Task: estimate the DFT (r2SCAN) result for tetragonal Ag2Ir4KSc5 (P4/mmm, tetragonal).
Answer: formation enthalpy -0.76 eV atom⁻¹

Experiment gives BaGe2 (orthorhombic, Pnma) a band gap of 1.0 eV.
Q: What does DFT (PBEsol) give for cubic BaGe2 (P4332, cubic)?
A: The computed smallest valence-to-conduction band separation at the same k-point is 0.25 eV and the computed E_g (with SOC) is 0.07 eV.

Task: estimate the DFT (r2SCAN) result for orthorhombic AsBiCa2O6 (Cmc21, orthorhombic).
Answer: bulk elastic modulus 71 GPa

Task: estimate the DFT (r2SCAN) result for hexagonal PbRh3Sn2 (P6/mmm, hexagonal) (spin polarisation off).
Answer: formation enthalpy -0.40 eV atom⁻¹

Q: What does DFT (PBEsol) give for tetragonal B2BrCo4La3Si2 (I-4m2, tetragonal)?
A: The average surface energy of the equilibrium crystal shape is 0.83 J/m², the relative area of the most exposed facet family in the Wulff construction is 60 %, the equilibrium morphology flatness is 3.18, the degree of elongation of the equilibrium particle shape is 1, the particle sphericity from the Wulff construction is 0.74 and the formation energy of a 5-nanometer particle is -0.611 eV atom⁻¹.

Q: What does DFT (r2SCAN) give for orthorhombic Co3Y5 (Cmcm, orthorhombic)?
A: The volume is 23.9 A^3/atom.

Q: What does DFT (r2SCAN) give for tetragonal Nb4Pt5Sn5 (I-4, tetragonal)?
A: The formation enthalpy is -0.61 eV atom⁻¹.

Q: What does r2SCAN+rVV10 give for trigonal Bi2Pt2RhTe4 (P-3m1, trigonal)?
A: The formation enthalpy is -0.32 eV atom⁻¹.

Task: estimate the DFT (r2SCAN) result for the V(N) (q = 0) defect in tetragonal FN3Pa2 (P42/mcm, tetragonal) (N-rich limit).
Answer: E_f 2.98 eV

Measurements on Ba3OSi (Pnma) find a band gap of 0.62 eV (orthorhombic inverse perovskite, ceramic, 300 K, diffuse reflectance).
Q: What does hybrid DFT (HSE06) give for inverse perovskite Ba3OSi?
A: The computed band gap is 0.69 eV.

Q: What does HSE06, as a correction to r2SCAN give for a rhombohedral LiNa2O8RbSc4(11-20) slab (R3m, rhombohedral)?
A: The HSE06 electron affinity is 0.04 eV and the IP (HSE06, most stable facet) is 4.25 eV.

Q: What does r2SCAN+rVV10 give for monoclinic AlGaS3 (Cc, monoclinic)?
A: The G is 27 GPa and the Young's modulus E is 67 GPa.

Q: What does DFT (r2SCAN) give for orthorhombic Ag2LaMg10 (Fmmm, orthorhombic)?
A: The formation enthalpy is -0.13 eV atom⁻¹.

Experimentally, Zn2GeO4 (R-3) has a density of 4.823 g/cm³.
Task: estimate the r2SCAN+rVV10 result for Zn2GeO4 (I-42d) (no spin).
Answer: crystallographic density D_x 5.33 g/cm³ and cohesive energy per atom 4.46 eV atom⁻¹

Q: What does the study of doping limits (r2SCAN, against HSE06's band edges) give for Cd2Ta2O7 (Fd-3m)?
A: The VBM-referenced Fermi energy at the hole-doping limit is 1.60 eV and the n-type Fermi-level limit below E_C is -0.13 eV.

Task: estimate the DFT (r2SCAN) result for the (010) surface of Al2W3N6 (Cm).
Answer: surface energy γ 2.46 J/m²

Q: What does DFT (r2SCAN) give for LuHfTaN4 (P21)?
A: The bulk elastic modulus is 212 GPa.

Q: What does r2SCAN+rVV10 give for cubic Mg4N2Se (Fd-3m, cubic)?
A: The net spin moment is 0.00 μB per atom.

Task: estimate the RPA, on RPBE's structures result for a rhombohedral Au2C2TaTi2(0001) slab (R-3m, rhombohedral) (sites: 1).
Answer: RPA adsorption energy of H 0.45 eV, RPA adsorption energy of OH 0.43 eV and adsorption energy difference (H minus OH) in the random phase approximation 0.02 eV

Q: What does r2SCAN+U give for Ni3GeV4O16 (C2/m)?
A: The crystallographic density D_x is 4.34 g/cm³ and the energy relative to competing phases is 67 meV atom⁻¹.

Task: estimate the DFT (r2SCAN) result for fcc Zr (spin polarisation off).
Answer: formation enthalpy 0.07 eV atom⁻¹

Task: estimate the DFT (r2SCAN) result for a triclinic Ga4Hg4InKS6Se6(110) slab (P1, triclinic).
Answer: surface energy γ 0.34 J/m²

Q: What does hybrid DFT (HSE06) give for α-H2Mg (P42/mnm, tetragonal)?
A: The net spin moment is 0.00 μB per atom.

Task: estimate the G₀W₀@r2SCAN (with r2SCAN's spin-orbit coupling added) result for tetragonal Be4CdTe5 (I-4, tetragonal).
Answer: computed lowest direct energy gap at the G0W0 level including spin–orbit interaction 3.69 eV and computed direct QP gap minus fundamental QP gap (G_0W_0, SOC included) 0.64 eV

Q: What does DFT (r2SCAN) give for orthorhombic HNTh (Pnma, orthorhombic)?
A: The net spin moment is 0.00 μB per atom.

Task: estimate the hybrid DFT (HSE06) result for orthorhombic BeN4Si2Zn (Pmn21, orthorhombic).
Answer: computed band gap 5.62 eV

Q: What does DFT (r2SCAN) give for tetragonal Hg3Nb2Re4Ti4 (I4/mmm, tetragonal)?
A: The net spin moment is 0.00 μB per atom.

Q: What does r2SCAN+U give for a tetragonal CoCuO2(201) slab (P42/mmc, tetragonal)?
A: The surface energy γ is 1.19 J/m².

Task: estimate the DFT (r2SCAN) result for Hf10TaNbSi20As4 (P-1).
Answer: energy relative to competing phases 25 meV atom⁻¹

Q: What does DFT (r2SCAN) give for the V(C) (q = 0) defect in hexagonal C6ReW5 (P-62m, hexagonal) (C-rich limit)?
A: The E_f is 3.18 eV.

Task: estimate the DFT (r2SCAN) result for tetragonal NpO4Rb2 (I4/mmm, tetragonal).
Answer: volume 18.6 A^3/atom

Task: estimate the DFT (r2SCAN) result for cubic Cu3HfLiS4 (P-43m, cubic).
Answer: G 27 GPa and Young's modulus E 70 GPa